Within GFN1-xTB (tight binding), GeSi₃ (P3m1) is found to have a cell volume per atom of 23 A^3/atom.

KBe₂BO₃F₂ (R32) was studied in MACE-MPA-0 (machine-learned potential), where its cell volume per atom equals 13 A^3/atom. Experiment gives it a volume of 11.78 Å³/atom (diffraction).